Relaxed structures from a DFT study of Er on In's site in InN (P63mc)

They can include metastable forms and reference structures, such as a clean host or a free molecule. Learned potentials proposed many of the starting structures, and made any amorphous part.

A periodic cell (ErIn35N36), relaxed in r2SCAN with forces of up to 0.10 eV/Å left:
72
Lattice="10.6423 0 0 5.3212 9.2165 0 0 0 11.4437" pbc="T T T"
N 3.55 2.046 2.16
N 7.098 2.046 2.159
N 10.643 2.047 2.185
N 5.324 5.12 2.155
N 8.873 5.12 2.159
N 12.418 5.119 2.159
N 7.099 8.192 2.158
N 10.645 8.191 2.156
N 14.192 8.192 2.159
In 5.323 1.022 2.847
In 3.551 4.096 2.844
In 7.098 4.096 2.843
In 5.325 7.167 2.844
In 8.872 7.168 2.849
In 12.417 7.167 2.846
In 1.776 1.023 2.862
In 8.869 1.023 2.866
In 10.645 4.096 2.865
N 1.782 1.028 5.031
N 5.329 1.026 5.016
N 8.877 1.027 5.034
N 3.558 4.101 5.014
N 7.103 4.1 5.013
N 10.651 4.099 5.033
N 5.331 7.17 5.014
N 8.878 7.173 5.018
N 12.424 7.172 5.016
In 3.559 2.055 5.705
In 7.1 2.055 5.707
In 10.651 2.051 5.726
In 5.331 5.124 5.708
In 8.874 5.126 5.707
In 12.429 5.125 5.707
In 7.104 8.193 5.707
In 10.652 8.197 5.708
In 14.2 8.191 5.706
N 3.555 2.05 7.872
N 7.089 2.049 7.873
N 10.642 2.043 7.905
N 5.324 5.118 7.879
N 8.865 5.121 7.874
N 12.424 5.12 7.873
N 7.097 8.183 7.873
N 10.644 8.19 7.878
N 14.191 8.179 7.871
In 1.793 1.012 8.56
In 5.321 1.022 8.568
In 8.849 1.008 8.556
In 3.55 4.094 8.571
In 7.096 4.093 8.572
In 10.645 4.112 8.56
In 5.322 7.165 8.57
In 8.87 7.166 8.567
In 12.417 7.165 8.569
N 1.828 1.004 10.723
N 5.328 1.025 10.737
N 8.825 0.997 10.721
N 3.559 4.1 10.742
N 7.106 4.099 10.742
N 10.654 4.151 10.723
N 5.331 7.173 10.742
N 8.883 7.173 10.734
N 12.421 7.171 10.737
In 3.568 2.048 11.431
In 7.089 2.047 11.43
Er 10.643 2.047 11.407
In 5.332 5.124 11.43
In 8.877 5.14 11.43
In 12.428 5.135 11.43
In 7.118 8.185 11.429
In 10.652 8.197 11.43
In 14.186 8.184 11.43

A periodic cell (ErIn35N36, charge +2), relaxed in r2SCAN with forces of up to 0.49 eV/Å left:
72
Lattice="10.6423 0 0 5.3212 9.2165 0 0 0 11.4437" pbc="T T T"
In 3.443 2.136 0.211
In 6.971 8.238 0.214
N 1.371 1.262 0.477
N 11.045 1.808 1.645
N 7.215 2.012 2.141
N 8.956 5.034 2.141
N 5.389 5.077 2.109
N 12.501 5.107 2.139
N 14.242 8.119 2.136
N 10.687 8.167 2.126
N 3.676 2.04 2.35
N 7.161 8.084 2.357
In 9.01 0.951 2.696
In 10.771 4.004 2.694
In 7.147 4.065 2.832
In 12.438 7.152 2.839
In 5.45 0.966 2.873
In 3.63 4.117 2.877
In 5.341 7.08 2.877
In 8.981 7.086 2.871
In 1.946 0.922 2.989
N 8.944 1.023 4.915
N 10.682 4.035 4.917
N 5.382 0.981 5.025
N 3.594 4.12 5.027
N 7.11 4.093 4.996
N 5.331 7.124 5.026
N 8.94 7.143 5.024
N 12.427 7.167 4.999
N 1.798 1.013 5.19
In 7.14 2.042 5.638
In 3.654 2.081 5.638
In 8.9 5.093 5.639
In 12.445 5.115 5.643
In 7.127 8.089 5.639
In 14.214 8.175 5.644
In 10.623 2.063 5.748
In 5.356 5.105 5.76
In 10.675 8.179 5.752
N 3.549 2.09 7.834
N 7.024 2.07 7.811
N 12.422 5.143 7.809
N 8.811 5.167 7.814
N 7.061 8.159 7.839
N 14.173 8.169 7.809
N 5.297 5.128 7.924
N 10.605 8.212 7.921
In 1.795 1.006 8.084
N 10.589 2.078 8.156
In 8.685 0.946 8.505
In 10.615 4.289 8.507
In 12.395 7.178 8.546
In 5.273 1.049 8.594
In 3.515 4.111 8.579
In 7.08 4.099 8.555
In 5.29 7.181 8.58
In 8.825 7.193 8.598
N 8.6 0.979 10.667
N 3.478 4.1 10.748
N 7.059 4.12 10.723
N 10.555 4.356 10.666
N 5.285 7.23 10.748
N 12.352 7.21 10.708
N 5.118 1.089 10.772
Er 10.411 2.184 10.812
N 8.723 7.318 10.774
In 6.944 2.08 11.431
In 5.28 5.147 11.393
In 8.771 5.241 11.431
In 12.379 5.191 11.418
In 10.583 8.235 11.411
In 14.115 8.197 11.417

A periodic cell (ErIn35N36, charge +1, atomic moments summing to 0.6 μB), relaxed in r2SCAN with forces of up to 0.55 eV/Å left:
72
Lattice="10.6423 0 0 5.3212 9.2165 0 0 0 11.4437" pbc="T T T"
In 3.425 2.119 0.139
In 6.977 8.267 0.141
N 1.353 1.275 0.521
N 10.956 1.865 1.711
N 7.207 2.013 2.145
N 8.953 5.04 2.142
N 5.38 5.085 2.113
N 12.49 5.101 2.144
N 14.24 8.133 2.142
N 10.682 8.169 2.123
N 3.681 2.044 2.285
N 7.161 8.079 2.291
In 9.01 0.969 2.728
In 10.757 3.994 2.725
In 7.142 4.069 2.823
In 12.437 7.152 2.83
In 1.945 0.925 2.918
In 5.434 0.975 2.868
In 3.624 4.101 2.872
In 5.352 7.095 2.871
In 8.966 7.093 2.865
N 8.953 1.03 4.944
N 10.682 4.022 4.945
N 5.368 0.992 5.024
N 3.593 4.098 5.029
N 7.112 4.093 4.986
N 5.347 7.135 5.028
N 8.924 7.151 5.022
N 12.429 7.165 4.991
N 1.793 1.018 5.076
In 7.139 2.043 5.634
In 8.901 5.094 5.636
In 12.447 5.111 5.64
In 14.216 8.177 5.641
In 3.604 2.048 5.671
In 5.357 5.105 5.741
In 7.129 8.151 5.669
In 10.674 8.179 5.737
In 10.674 2.033 5.797
N 3.527 2.068 7.844
N 7.03 2.071 7.805
N 12.425 5.144 7.806
N 8.814 5.163 7.809
N 7.064 8.188 7.845
N 14.172 8.166 7.808
N 5.303 5.127 7.907
N 10.615 8.206 7.907
N 10.598 2.07 8.126
In 1.824 0.987 8.509
In 8.703 0.953 8.492
In 10.618 4.269 8.494
In 5.277 1.048 8.573
In 3.519 4.102 8.562
In 7.083 4.099 8.552
In 5.298 7.182 8.566
In 8.825 7.191 8.578
In 12.399 7.174 8.551
N 8.606 0.976 10.656
N 3.487 4.109 10.732
N 7.065 4.115 10.724
N 10.563 4.348 10.656
N 5.281 7.22 10.737
N 12.357 7.206 10.716
N 5.139 1.082 10.75
Er 10.424 2.175 10.835
N 8.734 7.3 10.755
In 6.951 2.07 11.43
In 5.281 5.147 11.394
In 8.784 5.236 11.429
In 12.38 5.181 11.419
In 10.582 8.232 11.403
In 14.122 8.201 11.418

A periodic cell (ErIn35N36), relaxed in HSE06:
72
Lattice="10.6423 0 0 5.3212 9.2165 0 0 0 11.4437" pbc="T T T"
N 3.548 2.045 2.159
N 7.099 2.045 2.159
N 10.643 2.047 2.204
N 5.325 5.119 2.154
N 8.874 5.119 2.159
N 12.417 5.117 2.159
N 7.099 8.193 2.159
N 10.645 8.191 2.152
N 14.192 8.193 2.159
In 5.323 1.021 2.846
In 3.551 4.095 2.844
In 7.097 4.095 2.844
In 5.324 7.167 2.843
In 8.873 7.168 2.847
In 12.417 7.167 2.846
In 1.778 1.022 2.87
In 8.867 1.02 2.873
In 10.645 4.098 2.872
N 1.783 1.027 5.038
N 5.33 1.025 5.014
N 8.875 1.026 5.039
N 3.559 4.101 5.013
N 7.103 4.101 5.014
N 10.651 4.101 5.039
N 5.331 7.17 5.013
N 8.879 7.173 5.015
N 12.423 7.172 5.014
In 3.561 2.056 5.705
In 7.097 2.056 5.706
In 10.651 2.052 5.728
In 5.33 5.125 5.708
In 8.873 5.127 5.707
In 12.431 5.127 5.706
In 7.104 8.191 5.707
In 10.652 8.197 5.707
In 14.199 8.189 5.705
N 10.643 2.044 7.911
N 3.557 2.051 7.87
N 7.088 2.051 7.872
N 5.325 5.118 7.879
N 8.864 5.122 7.874
N 12.427 5.122 7.872
N 7.097 8.181 7.872
N 10.645 8.19 7.876
N 14.192 8.179 7.871
In 1.799 1.01 8.557
In 5.322 1.021 8.567
In 8.846 1.007 8.554
In 3.551 4.095 8.57
In 7.096 4.095 8.571
In 10.646 4.118 8.558
In 5.323 7.165 8.57
In 8.872 7.167 8.567
In 12.417 7.165 8.568
N 1.84 0.998 10.718
N 5.327 1.025 10.736
N 8.814 0.991 10.717
N 3.557 4.1 10.742
N 7.107 4.098 10.743
N 10.654 4.164 10.719
N 5.33 7.175 10.742
N 8.881 7.173 10.733
N 12.421 7.17 10.736
In 3.57 2.047 11.429
In 7.085 2.045 11.429
Er 10.643 2.046 11.409
In 5.331 5.125 11.428
In 8.876 5.143 11.429
In 12.428 5.138 11.429
In 7.119 8.185 11.429
In 10.651 8.196 11.425
In 14.183 8.183 11.429

A periodic cell (ErIn35N36, charge +2), relaxed in HSE06 with forces of up to 0.24 eV/Å left:
72
Lattice="10.6423 0 0 5.3212 9.2165 0 0 0 11.4437" pbc="T T T"
In 3.455 2.141 0.212
In 6.976 8.228 0.214
N 1.391 1.251 0.489
N 11.062 1.796 1.671
N 7.215 2.014 2.129
N 8.955 5.032 2.128
N 5.384 5.08 2.123
N 12.496 5.106 2.131
N 14.24 8.121 2.128
N 10.682 8.168 2.137
N 3.681 2.043 2.344
N 7.162 8.077 2.348
In 8.974 0.933 2.718
In 10.767 4.038 2.713
In 7.149 4.063 2.827
In 12.441 7.15 2.834
In 5.45 0.975 2.872
In 3.623 4.115 2.881
In 5.34 7.087 2.881
In 8.974 7.079 2.87
In 1.956 0.917 2.962
N 8.933 1.02 4.925
N 10.679 4.048 4.926
N 5.385 0.989 5.023
N 3.586 4.12 5.029
N 7.114 4.091 4.992
N 5.326 7.13 5.028
N 8.935 7.138 5.022
N 12.429 7.167 4.995
N 1.802 1.011 5.168
In 3.655 2.082 5.64
In 7.125 8.088 5.64
In 7.133 2.049 5.659
In 10.623 2.063 5.695
In 5.353 5.107 5.748
In 8.892 5.096 5.66
In 12.445 5.122 5.663
In 10.673 8.181 5.742
In 14.208 8.173 5.664
N 3.545 2.087 7.833
N 7.023 2.068 7.826
N 12.422 5.146 7.823
N 8.813 5.168 7.828
N 7.061 8.167 7.838
N 14.17 8.168 7.824
N 5.299 5.129 7.911
N 10.605 8.212 7.909
In 1.776 1.019 8.043
N 10.59 2.078 8.128
In 8.7 0.954 8.5
In 10.616 4.273 8.502
In 5.268 1.043 8.596
In 3.519 4.111 8.58
In 7.077 4.102 8.558
In 5.293 7.179 8.581
In 8.825 7.201 8.598
In 12.388 7.182 8.555
N 8.6 0.969 10.653
N 7.061 4.118 10.727
N 10.564 4.363 10.652
N 12.352 7.21 10.714
N 5.12 1.083 10.773
N 3.486 4.1 10.751
N 5.291 7.226 10.751
N 8.726 7.316 10.773
Er 10.409 2.186 10.871
In 6.949 2.07 11.416
In 5.285 5.145 11.406
In 8.782 5.24 11.415
In 12.383 5.189 11.407
In 10.582 8.232 11.418
In 14.118 8.194 11.405

A periodic cell (ErIn35N36, charge +1, net moment 1 μB), relaxed in HSE06 with forces of up to 0.29 eV/Å left:
72
Lattice="10.6423 0 0 5.3212 9.2165 0 0 0 11.4437" pbc="T T T"
In 3.438 2.123 0.156
In 6.979 8.254 0.155
N 1.367 1.266 0.562
N 10.96 1.861 1.765
N 7.21 2.015 2.132
N 8.953 5.037 2.128
N 5.378 5.085 2.123
N 12.484 5.102 2.132
N 14.236 8.137 2.131
N 10.679 8.17 2.135
N 3.687 2.049 2.295
N 7.159 8.07 2.297
In 8.988 0.958 2.739
In 10.755 4.018 2.736
In 7.147 4.065 2.821
In 12.44 7.15 2.828
In 1.954 0.918 2.909
In 5.441 0.983 2.867
In 3.617 4.105 2.874
In 5.345 7.098 2.873
In 8.961 7.084 2.864
N 8.94 1.027 4.944
N 10.679 4.038 4.944
N 5.372 0.997 5.022
N 3.584 4.106 5.027
N 7.114 4.092 4.987
N 5.335 7.139 5.025
N 8.922 7.146 5.019
N 12.429 7.166 4.99
N 1.798 1.013 5.076
In 7.134 2.047 5.654
In 10.663 2.041 5.742
In 3.61 2.057 5.663
In 5.352 5.108 5.734
In 8.895 5.097 5.654
In 12.443 5.118 5.657
In 7.123 8.14 5.662
In 10.67 8.182 5.729
In 14.21 8.177 5.659
N 3.533 2.07 7.836
N 7.029 2.067 7.821
N 12.426 5.146 7.82
N 8.816 5.166 7.823
N 7.066 8.183 7.836
N 14.171 8.167 7.822
N 5.302 5.127 7.899
N 10.612 8.207 7.899
N 10.594 2.075 8.068
In 1.799 1.001 8.413
In 8.72 0.963 8.488
In 10.618 4.252 8.487
In 5.272 1.043 8.581
In 3.523 4.101 8.567
In 7.08 4.101 8.551
In 5.301 7.18 8.569
In 8.826 7.198 8.585
In 12.393 7.178 8.554
N 8.616 0.969 10.645
N 10.57 4.347 10.642
N 3.493 4.105 10.739
N 7.066 4.114 10.722
N 5.288 7.216 10.74
N 12.358 7.206 10.716
N 5.14 1.077 10.759
N 8.738 7.301 10.762
Er 10.439 2.169 10.888
In 6.961 2.064 11.415
In 5.288 5.143 11.404
In 8.792 5.231 11.414
In 12.383 5.181 11.406
In 10.584 8.23 11.412
In 14.125 8.198 11.406

A periodic cell (ErIn35N36), relaxed in DD-RSH-CAM:
72
Lattice="10.6423 0 0 5.3212 9.2165 0 0 0 11.4437" pbc="T T T"
N 3.548 2.045 2.159
N 7.099 2.045 2.16
N 10.643 2.046 2.209
N 5.324 5.119 2.154
N 8.873 5.118 2.159
N 12.417 5.117 2.159
N 7.099 8.193 2.159
N 10.645 8.191 2.152
N 14.192 8.192 2.159
In 5.323 1.021 2.845
In 3.551 4.095 2.843
In 7.097 4.095 2.844
In 5.324 7.167 2.843
In 8.873 7.168 2.846
In 12.417 7.167 2.845
In 1.779 1.021 2.872
In 8.866 1.02 2.874
In 10.645 4.098 2.874
N 1.783 1.027 5.039
N 5.33 1.026 5.014
N 8.876 1.026 5.041
N 3.559 4.102 5.013
N 7.103 4.101 5.014
N 10.652 4.101 5.041
N 5.331 7.17 5.013
N 8.879 7.173 5.015
N 12.424 7.173 5.014
In 3.562 2.056 5.704
In 7.097 2.056 5.706
In 10.651 2.052 5.728
In 5.331 5.125 5.708
In 8.873 5.128 5.707
In 12.431 5.128 5.706
In 7.104 8.191 5.706
In 10.652 8.197 5.706
In 14.199 8.189 5.705
N 10.643 2.044 7.912
N 3.558 2.051 7.87
N 7.087 2.051 7.871
N 5.324 5.118 7.879
N 8.863 5.122 7.874
N 12.427 5.122 7.871
N 7.097 8.181 7.872
N 10.645 8.19 7.876
N 14.192 8.178 7.87
In 1.8 1.009 8.556
In 5.322 1.021 8.566
In 8.845 1.007 8.553
In 3.551 4.095 8.57
In 7.096 4.094 8.571
In 10.646 4.119 8.557
In 5.323 7.165 8.569
In 8.872 7.167 8.566
In 12.417 7.165 8.567
N 1.842 0.996 10.718
N 5.327 1.024 10.735
N 8.812 0.99 10.716
N 3.557 4.1 10.742
N 7.107 4.098 10.743
N 10.654 4.166 10.718
N 5.331 7.175 10.742
N 8.882 7.174 10.733
N 12.421 7.171 10.735
In 3.571 2.047 11.428
In 7.084 2.045 11.429
Er 10.643 2.046 11.41
In 5.331 5.125 11.428
In 8.876 5.144 11.429
In 12.428 5.14 11.428
In 7.12 8.184 11.428
In 10.651 8.196 11.425
In 14.182 8.182 11.429

A periodic cell (ErIn35N36, charge +2), relaxed in DD-RSH-CAM with forces of up to 0.26 eV/Å left:
72
Lattice="10.6423 0 0 5.3212 9.2165 0 0 0 11.4437" pbc="T T T"
In 3.457 2.142 0.217
In 6.976 8.225 0.219
N 1.395 1.248 0.504
N 11.058 1.798 1.678
N 7.215 2.014 2.129
N 8.954 5.032 2.128
N 5.383 5.08 2.122
N 12.496 5.107 2.131
N 14.239 8.12 2.128
N 10.681 8.168 2.137
N 3.683 2.045 2.348
N 7.16 8.073 2.354
In 8.973 0.932 2.719
In 10.767 4.04 2.715
In 7.149 4.062 2.826
In 12.44 7.15 2.834
In 5.451 0.975 2.872
In 3.623 4.117 2.882
In 5.338 7.086 2.882
In 8.974 7.078 2.87
In 1.955 0.917 2.956
N 8.931 1.019 4.926
N 10.679 4.051 4.928
N 5.386 0.988 5.023
N 3.587 4.122 5.029
N 7.114 4.092 4.992
N 5.324 7.129 5.029
N 8.937 7.138 5.021
N 12.429 7.168 4.995
N 1.802 1.011 5.168
In 3.655 2.083 5.635
In 7.124 8.087 5.636
In 7.132 2.049 5.659
In 10.622 2.064 5.692
In 5.353 5.107 5.749
In 8.892 5.097 5.66
In 12.445 5.123 5.663
In 10.673 8.181 5.742
In 14.208 8.172 5.665
N 3.547 2.088 7.828
N 7.022 2.068 7.826
N 12.422 5.146 7.824
N 8.812 5.169 7.828
N 7.061 8.164 7.832
N 14.17 8.168 7.825
N 5.298 5.129 7.913
N 10.604 8.212 7.911
In 1.777 1.018 8.031
N 10.589 2.078 8.122
In 8.701 0.956 8.499
In 10.615 4.272 8.5
In 5.266 1.044 8.594
In 3.518 4.11 8.579
In 7.077 4.102 8.557
In 5.294 7.18 8.58
In 8.823 7.202 8.597
In 12.388 7.182 8.554
N 8.602 0.968 10.652
N 7.063 4.118 10.727
N 10.566 4.362 10.651
N 12.353 7.21 10.714
N 5.12 1.083 10.774
N 3.486 4.099 10.751
N 5.292 7.227 10.752
N 8.727 7.316 10.774
Er 10.414 2.183 10.878
In 6.951 2.069 11.414
In 5.286 5.145 11.404
In 8.784 5.239 11.414
In 12.384 5.191 11.406
In 10.582 8.233 11.417
In 14.118 8.193 11.405

A periodic cell (ErIn35N36, charge +1, net moment 1 μB), relaxed in DD-RSH-CAM with forces of up to 0.36 eV/Å left:
72
Lattice="10.6423 0 0 5.3212 9.2165 0 0 0 11.4437" pbc="T T T"
In 3.444 2.127 0.164
In 6.979 8.246 0.163
N 1.377 1.259 0.562
N 10.964 1.859 1.761
N 7.209 2.015 2.132
N 8.952 5.036 2.128
N 5.377 5.085 2.124
N 12.483 5.103 2.134
N 14.235 8.137 2.132
N 10.677 8.171 2.135
N 3.688 2.051 2.301
N 7.157 8.067 2.303
In 8.987 0.958 2.74
In 10.755 4.019 2.737
In 7.147 4.065 2.821
In 12.439 7.151 2.828
In 1.953 0.918 2.903
In 5.442 0.983 2.869
In 3.616 4.108 2.876
In 5.342 7.097 2.875
In 8.962 7.083 2.865
N 8.938 1.026 4.946
N 10.679 4.041 4.947
N 5.375 0.996 5.023
N 3.584 4.109 5.028
N 7.114 4.092 4.987
N 5.333 7.138 5.027
N 8.924 7.145 5.019
N 12.429 7.166 4.99
N 1.799 1.013 5.076
In 7.133 2.048 5.655
In 10.66 2.043 5.734
In 3.612 2.059 5.656
In 5.352 5.108 5.736
In 8.894 5.098 5.655
In 12.443 5.119 5.658
In 7.123 8.137 5.654
In 10.67 8.182 5.729
In 14.209 8.177 5.659
N 3.535 2.071 7.833
N 7.029 2.067 7.822
N 12.426 5.146 7.821
N 8.816 5.166 7.824
N 7.066 8.179 7.833
N 14.171 8.166 7.822
N 5.302 5.127 7.902
N 10.611 8.207 7.9
N 10.596 2.074 8.07
In 1.797 1.002 8.369
In 8.72 0.962 8.487
In 10.618 4.253 8.486
In 5.272 1.043 8.58
In 3.523 4.102 8.568
In 7.08 4.101 8.552
In 5.3 7.179 8.569
In 8.826 7.197 8.585
In 12.393 7.179 8.554
N 8.614 0.969 10.644
N 10.57 4.349 10.641
N 3.492 4.105 10.74
N 7.066 4.114 10.724
N 5.288 7.216 10.741
N 12.357 7.207 10.717
N 5.139 1.077 10.759
N 8.737 7.302 10.762
Er 10.436 2.171 10.901
In 6.959 2.063 11.415
In 5.288 5.143 11.404
In 8.793 5.233 11.413
In 12.383 5.183 11.406
In 10.583 8.23 11.412
In 14.124 8.197 11.406
